Computed values

Q: What does SevenNet-l3i5 (machine-learned potential) give for Al₂LuO₆Y (space group Pmma, #51) (Pmma order with 67% unlike pairs)?
A: The atomic volume is 10.3 Å3/atom.

Task: estimate the MACE-MPA-0 (machine-learned potential) result for HfSe₈Zr₃ (space group P4̄3m, #215) (at 0.5 GPa).
Answer: atomic volume 24.1 Å3/atom

Task: estimate the PET-MAD-S 1.6 (machine-learned potential) result for Cd₃SeTe₂ (space group P3m1, #156) (-2.4% uniaxial strain along [0001]).
Answer: atomic volume 32.8 Å3/atom

Task: estimate the PBE result for Hf₃N₅Ti₂ (space group R3̄m, #166) (+1% uniaxial strain along [11-20]).
Answer: atomic volume 11.0 Å3/atom

Q: What does LDA give for Mo₃N₄W (space group P3m1, #156) (+1.6% biaxial strain in the (0001) plane)?
A: The atomic volume is 9.9 Å3/atom.

As measured, unstrained KMnF3 (Pm-3m) has a volume of 14.70 Å³/atom (298 K, diffraction).
Q: What does PBEsol give for cubic perovskite KMnF3 (space group Pm-3m) (+2% biaxial strain in the (001) plane)?
A: The atomic volume is 15.0 Å3/atom.

Q: What does rigid-ion Morse (force field) give for Al₃O₆Sc (space group R3, #146) (-1% biaxial strain in the (0001) plane)?
A: The atomic volume is 9.1 Å3/atom.

Q: What does LDA give for Co₅NiPd₂ (space group P3m1, #156) (-3% biaxial strain in the (0001) plane)?
A: The atomic volume is 10.8 Å3/atom.

Measurements on SnSe (Fm-3m) find a volume of 27.27 Å³/atom (diffraction).
Task: estimate the PBE result for NaCl-type tin(II) selenide.
Answer: atomic volume 27.8 Å3/atom

Q: What does PBEsol give for AgCo (space group Cmmm, #65)?
A: The atomic volume is 13.9 Å3/atom.

Task: estimate the r2SCAN+rVV10 result for AlBN₂ (space group R3m, #160).
Answer: atomic volume 8.2 Å3/atom

Task: estimate the PBEsol result for Ba₃O₉Ti₂Zr (space group P4mm, #99) (+1.5% biaxial strain in the (001) plane).
Answer: atomic volume 13.5 Å3/atom

Task: estimate the PBEsol result for Ag₂In₂SeTe₃ (space group P1, #1).
Answer: atomic volume 31.5 Å3/atom

Q: What does PET-OMAD-S (machine-learned potential) give for AuCoMoTi (space group P4mm, #99) (-1.6% biaxial strain in the (001) plane)?
A: The atomic volume is 14.2 Å3/atom.

Q: What does LDA give for Al₃N₈P₃ (space group P6̄, #174) (at 15 GPa)?
A: The atomic volume is 9.9 Å3/atom.

Task: estimate the PBE result for CNNbZr (space group R3m, #160).
Answer: atomic volume 11.8 Å3/atom